Calculated properties

TaVGe in P3m1
functional: r2SCAN meta-GGA
remark: without LO-TO splitting
highest zone-center phonon: 296 cm-1

antifluorite Na2S in Fm-3m
functional: DFT (PBE)
remark: without LO-TO splitting
highest zone-center phonon: 197 cm-1

TaWSi in P3m1
functional: r2SCAN meta-GGA
remark: without LO-TO splitting
highest zone-center phonon: 426 cm-1

CaMg2Sb2 in P-3m1, at 1 GPa
functional: DFT (PBEsol)
remark: without LO-TO splitting
highest zone-center phonon: 249 cm-1

LaSF in P4/nmm
functional: DFT (PBEsol)
remark: without LO-TO splitting
highest zone-center phonon: 335 cm-1

ZrNiSn half-Heusler
functional: r2SCAN meta-GGA
remark: without LO-TO splitting
highest zone-center phonon: 227 cm-1

KSnP in P6_3mc
functional: DFT (PBEsol)
remark: without LO-TO splitting
highest zone-center phonon: 311 cm-1

hexagonal-diamond Ge in P63/mmc, started as lonsdaleite
functional: PET-OMAD-S (machine-learned potential)
remark: without LO-TO splitting
highest zone-center phonon: 285 cm-1
lab value: highest zone-centre phonon 299 cm⁻¹ (4-layer polytype, powder, Raman)

Sc2GaAlN4 in R3m
functional: PET-MAD-S 1.6 (machine-learned potential)
remark: without LO-TO splitting
highest zone-center phonon: 751 cm-1

hexagonal MgB2, at 10 GPa
functional: r2SCAN meta-GGA
remark: without LO-TO splitting
highest zone-center phonon: 736 cm-1

cubic TiC
functional: DFT (PBEsol)
remark: without LO-TO splitting
highest zone-center phonon: 540 cm-1

LiAu5 in F-43m
functional: DFT (PBEsol)
remark: without LO-TO splitting
highest zone-center phonon: 245 cm-1

RuIrPtCu in P3m1
functional: PET-MAD-S 1.6 (machine-learned potential)
remark: without LO-TO splitting
highest zone-center phonon: 259 cm-1

TaNbSi in P3m1
functional: r2SCAN meta-GGA
remark: without LO-TO splitting
highest zone-center phonon: 428 cm-1

Heusler YPd2Pb in Fm-3m
functional: PET-OMAD-S (machine-learned potential)
remark: without LO-TO splitting
highest zone-center phonon: 150 cm-1

AlB2-type ScB2, at 3 GPa
functional: PET-MAD-S 1.6 (machine-learned potential)
remark: without LO-TO splitting
highest zone-center phonon: 724 cm-1

zinc-blende CdTe in F-43m
functional: DFT (PBEsol)
remark: without LO-TO splitting
highest zone-center phonon: 142 cm-1
lab value: highest zone-centre phonon 141 cm⁻¹ (Raman scattering)

vacancy-ordered double perovskite Cs2TiCl6
functional: DFT (PBEsol)
remark: without LO-TO splitting
highest zone-center phonon: 326 cm-1

HfMoSi in P3m1
functional: DFT (PBEsol)
remark: without LO-TO splitting
highest zone-center phonon: 426 cm-1

ScYN2 in P4/nmm
functional: SevenNet-0 (machine-learned potential)
remark: without LO-TO splitting
highest zone-center phonon: 602 cm-1

NaZn2 in Fd-3m
functional: DFT (PBEsol)
remark: without LO-TO splitting
highest zone-center phonon: 201 cm-1

NiAgRu2 in I4/mmm
functional: PET-OMat-S (machine-learned potential)
remark: without LO-TO splitting
highest zone-center phonon: 235 cm-1

TiW2Al in P4/mmm
functional: PET-OMAD-S (machine-learned potential)
remark: without LO-TO splitting
highest zone-center phonon: 358 cm-1

AgCu2Al in P-6m2
functional: PET-OMat-S (machine-learned potential)
remark: without LO-TO splitting
highest zone-center phonon: 251 cm-1

L21 HfPd2Al
functional: PET-OMAD-S (machine-learned potential)
remark: without LO-TO splitting
highest zone-center phonon: 239 cm-1

3C-SiC in F-43m, (001) in-plane biaxial strain of -0.5%
functional: DFT (PBEsol)
remark: without LO-TO splitting
highest zone-center phonon: 795 cm-1
lab value: unstrained SiC (3C (zinc blende), F-43m): highest zone-centre phonon 797.5 cm⁻¹ (292 K, FTIR reflectance)

cubic diamond (C), uniaxial strain ∥ [001]: -0.8%
functional: DFT (PBEsol)
remark: without LO-TO splitting
highest zone-center phonon: 1322 cm-1
lab value: unstrained C (diamond, Fd-3m): highest zone-centre phonon 1332 cm⁻¹ (single crystal, Raman)

ScYAlN3 in P3m1
functional: DFT (PBEsol)
remark: without LO-TO splitting
highest zone-center phonon: 662 cm-1

CdSnSeTe in P3m1
functional: DFT-LDA
remark: without LO-TO splitting
highest zone-center phonon: 162 cm-1

full-Heusler ZrNi2In
functional: PET-OMAD-S (machine-learned potential)
remark: without LO-TO splitting
highest zone-center phonon: 199 cm-1

cubic AlAs, uniaxial strain ∥ [001]: +0.8%
functional: PBE+D3
remark: without LO-TO splitting
highest zone-center phonon: 351 cm-1
lab value: unstrained AlAs (zinc blende, F-43m): highest zone-centre phonon 363 cm⁻¹ (Raman)

LiIrAl2 in Fm-3m
functional: DFT-LDA
remark: without LO-TO splitting
highest zone-center phonon: 449 cm-1